PET-MAD-S 1.6 (machine-learned potential) predicts that the (010) surface of FrRbCu2Te2 [Cm] (4.3 Å film) has a specific surface energy of 0.4 J/m^2.
r2SCAN gives Lu substituting for Sc in Sc3RuAl3Sn2 [P-62m] (1 in 9) a N(E) within ~0.4 eV of EF of 0.284 states/eV per atom.
vdW-DF3-opt1 predicts that a Sr-for-Ti substitution (site 2 of 2) in Ni3Ti-type TiPt3 (on 1 of 12 sublattice sites) has a N(E) within ~0.4 eV of EF of 0.491 states/eV per atom.
r2SCAN predicts that a Sb-for-Mg substitution (site 1 of 2) in magnesium lead manganese oxide (Mg2PbMnO6) [No. 146] (on 1 of 8 sublattice sites) (remark: doubtful) has a substitutional energy of 2.8 eV.
PBEsol predicts that a K-for-Rb substitution (5-fold site) in Rb2 S3 Si1 [No. 12] (on 1 of 12 sublattice sites) has a substitutional energy of 0.1 eV.
HSE06+D3(BJ) gives TiSn2S2TeSe3 [Cm] a calculated band-gap energy of 0.0 eV.
r²SCAN+SOC gives the (100) surface plane of yttrium scandium germanide (Y2ScGe2) [No. 127] (7.3 Å thick) a N(E) within ~0.2 eV of EF of 1.179 states/eV per atom.
PBEsol gives AgCuIn2Te4 [I-42m] an average volume per atom of 31 Å^3/atom.
MACE-MPA-0 (machine-learned potential) predicts that a neutral Pd vacancy in intermetallic SrPd2ZnGa [No. 119] (pure-element reservoirs, 25-atom supercell) has an E_f of 1.5 eV.
N12 gives barium lanthanum tantalum oxide (Ba2LaTaO6) [No. 148] a calculated largest Eg near the Fermi energy of 3.784 eV and a calculated energy of the lowest unoccupied state relative to the highest occupied state of 3.784 eV.
SevenNet-l3i5 (machine-learned potential) predicts that Co8Cu [I4/mmm] has a bulk modulus K of 161 GPa.
PBEsol predicts that indium silver gold arsenide (In2AgAuAs4) [No. 2] has an average distance d_avg from Ag to the 6 nearest atoms of 2.738 Å.
PBEsol gives intermetallic VCrFe2 [No. 216] a cell parameter a of 5.632 Å.
r2SCAN gives Hf substituting for Y in Mg5La2Y [C2/m] (1 in 4) a substitutional energy of 1.2 eV.
HSE06 gives a (100)-oriented intermetallic SrMgSn surface [No. 62] (16.2 Å thick) (remark: doubtful: it includes the strain energy of another functional's geometry) a specific surface energy of 1.0 J/m^2.
HSE06 predicts that a (100) slab of Fe1 O6 Sb2 (roughly 9 angstroms thick) has a net magnetization of 0.4 μB per atom.
HSE06 gives MoMnGaC [P-3m1] (remark: doubtful: it includes the strain energy of another functional's geometry) a formation energy from the elements of 0.0 eV atom⁻¹.
PBEsol gives a (110)-oriented intermetallic W3Cr2 surface [No. 123] (4.3 Å thick) a specific surface energy of 3.3 J/m^2.
MACE-MPA-0 (machine-learned potential) predicts that a neutral Mg vacancy in magnesium gold fluoride (MgAuF5) [No. 2] (pure-element reservoirs, 28-atom supercell) has an E_f of 11.2 eV.
PBEsol gives NaCl-type ScS a bulk modulus K of 111 GPa.
PBEsol gives Sn substituting for Ga (5-fold site) in SrPtCuGa2 [Cmme] (1 in 12) a substitutional energy of -0.2 eV.
r2SCAN predicts that cadmium niobium oxide (CdNb2O6) [No. 162] has an average volume per atom of 13 Å^3/atom.
DD-RSH-CAM predicts that a Ba-for-Lu substitution in lutetium fluoride (LuF3) [No. 221] (on 1 of 8 sublattice sites) (remark: doubtful: the run may have ended in a false, metastable or unconverged electronic or spin state) has a calculated largest Eg near the Fermi energy of 10.12 eV, a calculated energy of the lowest unoccupied state relative to the highest occupied state of 0.000 eV, a total magnetization of the cell of 1 Bohr magnetons and a highest spin moment of any atom of 0.266 Bohr magnetons.
r2SCAN predicts that Zr12Si4O31F [Cm] has a highest spin moment of any atom of 0.377 Bohr magnetons.
r²SCAN+rVV10 gives Ru substituting for Fe in Fe3Ge [Pm-3m] (1 in 24) (remark: doubtful) a total magnetization of the cell of 60.57 Bohr magnetons.
PBEsol gives a (010)-oriented double perovskite Sr2ScNbO6 surface [No. 14] (11.4 Å thick) a valence band maximum below the vacuum level of 5.9 eV.
PBEsol+DMFT predicts that a S-for-I substitution in Fe1 I1 O6 Sr1 [No. 149] (on 1 of 6 sublattice sites) (remark: not the ground state) has a largest local d moment surviving at long times in the paramagnet of 4.695 Bohr magnetons and an instantaneous d-shell moment (maximum over sites) of 4.723 Bohr magnetons.
HSE06 gives S5 Se1 Zn6 [No. 21] a calculated largest Eg near the Fermi energy of 3.170 eV and a calculated energy of the lowest unoccupied state relative to the highest occupied state of 3.170 eV.
MACE-MPA-0 (machine-learned potential) gives a Bi-for-As substitution in yttrium zirconium arsenide (YZrAs) [No. 129] (on 1 of 8 sublattice sites) a substitutional energy of 1.6 eV.
N12-SX predicts that Cu1 F1 Se1 Sr1 [No. 129] has a calculated lowest direct band-gap energy E_dir of 2.341 eV. As measured, Cu1 F1 Se1 Sr1 (P4/nmm) has an optical gap of 2.8 eV (at an unstated temperature, by optical transmission, on a film).
r²SCAN+SOC predicts that Pd8Au2Te [C2/m] has a N(E) within ~0.4 eV of EF of 0.790 states/eV per atom.
HSE06 gives a (110)-oriented Co2 Ge1 Ni2 Si3 surface [No. 42] (4.4 Å thick) a N(E) within ~0.2 eV of EF of 0.190 states/eV per atom and a highest spin moment of any atom of 1.550 Bohr magnetons.